DFT results

crystal, symmetry, system, theory, remark, result, observed
silver orthotellurate (Ag6TeO6), R-3, "V_Ag^0 defect, periodic cell with 26 atoms", DFT-HSE06, "doubtful: the moment doesn't fit the electron count, so bands are partly filled on this k-mesh", calculated max. energy gap near EF 1.069 eV; calculated highest occupied to lowest unoccupied eigenvalue gap 0.000 eV; total spin magnetic moment of the cell 0.510 μB; largest atomic spin magnetic moment 0.085 μB, -
La3NbO7, C2221, "W_Nb defect, 1/4 substitution", DFT-HSE06, -, calculated max. energy gap near EF 2.907 eV; calculated highest occupied to lowest unoccupied eigenvalue gap 1.398 eV; total spin magnetic moment of the cell 1 μB; largest atomic spin magnetic moment 0.507 μB, undoped La3NbO7 (phase not stated): band gap = 3.9 eV (powder)
magnesium boron nitride (Mg3BN3), P63/mmc, "Ge_B defect, 25% Ge doping", r2SCAN0, doubtful, calculated max. energy gap near EF 1.101 eV; calculated highest occupied to lowest unoccupied eigenvalue gap 1.101 eV, -
MgZn3S4, I-42m, "In_Mg defect, 1/4 substitution", DFT-HSE06, -, calculated max. energy gap near EF 2.702 eV; calculated highest occupied to lowest unoccupied eigenvalue gap 0.000 eV, "Zn0.75Mg0.25S (alloy, P63mc): band gap = 3.95 eV (film, 300 K, optical transmission)"
YSc5AlN7, Cm, "V_Sc^0 defect (site 3 of 5), periodic cell with 42 atoms", DFT-r2SCAN, "doubtful: the moment doesn't fit the electron count, so bands are partly filled on this k-mesh", calculated max. energy gap near EF 0.754 eV; calculated highest occupied to lowest unoccupied eigenvalue gap 0.000 eV, -
Mg6SnO8, Fm-3m, "S_O defect (6-fold site), 12.5% S doping", TASK, -, calculated max. energy gap near EF 5.176 eV; calculated highest occupied to lowest unoccupied eigenvalue gap 5.176 eV, -
alpha-stannous fluoride, C2/c, "Ge_Sn defect (3-fold site), 6.25% Ge doping", DFT-HSE06, -, calculated max. energy gap near EF 4.125 eV; calculated highest occupied to lowest unoccupied eigenvalue gap 4.125 eV, -
CaMg6ZnO8, P4/mmm, "V_Mg^0 defect (site 1 of 3), periodic cell with 32 atoms", DFT-PBEsol, "doubtful: the moment doesn't fit the electron count, so bands are partly filled on this k-mesh", calculated max. energy gap near EF 2.925 eV; calculated highest occupied to lowest unoccupied eigenvalue gap 0.000 eV, -
CuBiW2O8, P1, "Mo_W defect (site 2 of 2), 1/8 substitution", CAM-B3LYP, "doubtful: the cells may differ in a second way, such as a distortion that only some of them made, so their differences needn't come from the stated change", calculated max. energy gap near EF 5.141 eV; calculated highest occupied to lowest unoccupied eigenvalue gap 5.141 eV, "undoped CuBiW2O8 (P1): band gap = 1.8 eV (powder, UV-visible absorption)"
In3N2P, Cc, -, r2SCANh, -, calculated max. energy gap near EF 0.376 eV; calculated highest occupied to lowest unoccupied eigenvalue gap 0.376 eV, -
In7P4As2Sb, Cm, "Si_P defect (site 3 of 4), 1/12 substitution", DFT-HSE06, -, calculated max. energy gap near EF 0.207 eV; calculated highest occupied to lowest unoccupied eigenvalue gap 0.000 eV, -
FrMnSb, P4/nmm, "Fr_i^0 defect, periodic cell with 24 atoms", DFT-HSE06, "doubtful: the moment doesn't fit the electron count, so bands are partly filled on this k-mesh", calculated max. energy gap near EF 1.034 eV; calculated highest occupied to lowest unoccupied eigenvalue gap 0.000 eV; total spin magnetic moment of the cell 0.501 μB; largest atomic spin magnetic moment 4.412 μB, -